| Compound | Space group | System | experimental value | Theory | Remark | Result |
|---|---|---|---|---|---|---|
| LaAu2InO4 | P-3m1 | - | - | r²SCAN+D3(BJ)-ATM | - | CBM effective mass 0.43 mₑ |
| ordered Sc0.2Al0.8N | I-4m2 | - | - | DFT (r2SCAN) | - | CBM effective mass 0.50 mₑ |
| PdCu | P-6m2 | - | - | DFT (r2SCAN) | - | mean density of states in a window of roughly ±0.2 eV centred on EF 0.457 states/eV per atom; mean carrier speed at the Fermi energy 6.548 10⁵ m/s; Drude plasma energy ħω_p averaged over directions 6.600 eV; intraband plasma frequency ωp (E ∥ ab) 6.914 eV; Drude plasma energy ħω_p along the c axis 5.921 eV; orientationally averaged ρλ figure of merit 8.325 10⁻¹⁶ Ω m² |
| CsIrS2 | R-3m | - | - | SOGGA | - | mh* (harmonic average over directions) 0.704 mₑ; modulus of rigidity (Hill average) 46.52 GPa; Hill Young's modulus EH 117.0 GPa; stiffness matrix element C11 184.2 GPa; stiffness matrix element C12 53.76 GPa |
| Ba3WO6 | R-3 | - | - | DFT (PBEsol) | - | low-frequency dielectric constant 17 |
| TaVMn4Ga2 | I4/mmm | - | - | DFT (LDA) | doubtful | magnetic moment per atom 0.5 μB/atom |
| AgAuInBS4 | I-4 | - | - | hybrid DFT (HSE06) | - | volume per atom 20 Å³/atom |
| Rh3PtGa2 | P-3m1 | in the Rh3NiGa2 lattice | - | optB88-vdW+SOC | - | mean density of states in a window of roughly ±0.2 eV centred on EF 0.506 states/eV per atom |
| CoPd2Si6 | P-3m1 | - | - | TM | - | mean density of states in a window of roughly ±0.2 eV centred on EF 0.187 states/eV per atom |
| In2Al3N3P2 | R3m | in the Ga2Al3N3P2 lattice | - | hybrid DFT (HSE06) | - | mean density of states in a window of roughly ±0.2 eV centred on EF 0.069 states/eV per atom |
| Ir4Sb3AsTe4 | Cm | - | - | DFT (r2SCAN) | - | calculated electronic band gap 0.0 eV |
| K2Na2PbO4 | C2/m | - | - | SevenNet-l3i5+D3(BJ) (machine-learned potential) | - | lowest optical phonon frequency at Γ (imaginary shown as negative) 92.46 1/cm |
| Zr2PdAg3In2 | P-4m2 | - | - | DFT (PBEsol) | - | volume per atom 18 Å³/atom |
| delafossite CuAlO2 | R-3m | -3% biaxial strain in the (11-20) plane | unstrained CuAlO2 (R-3m): volume 10.04 Å³/atom (diffraction) | rigid-ion Morse (force field) | - | volume per atom 9 Å³/atom |
| AlPN2 | P-4m2 | in the AlBN2 lattice | - | TPSS | - | mean density of states in a window of roughly ±0.2 eV centred on EF 0.332 states/eV per atom |
| Y2Rh2In | Immm | - | - | hybrid DFT (HSE06) | - | volume per atom 21 Å³/atom |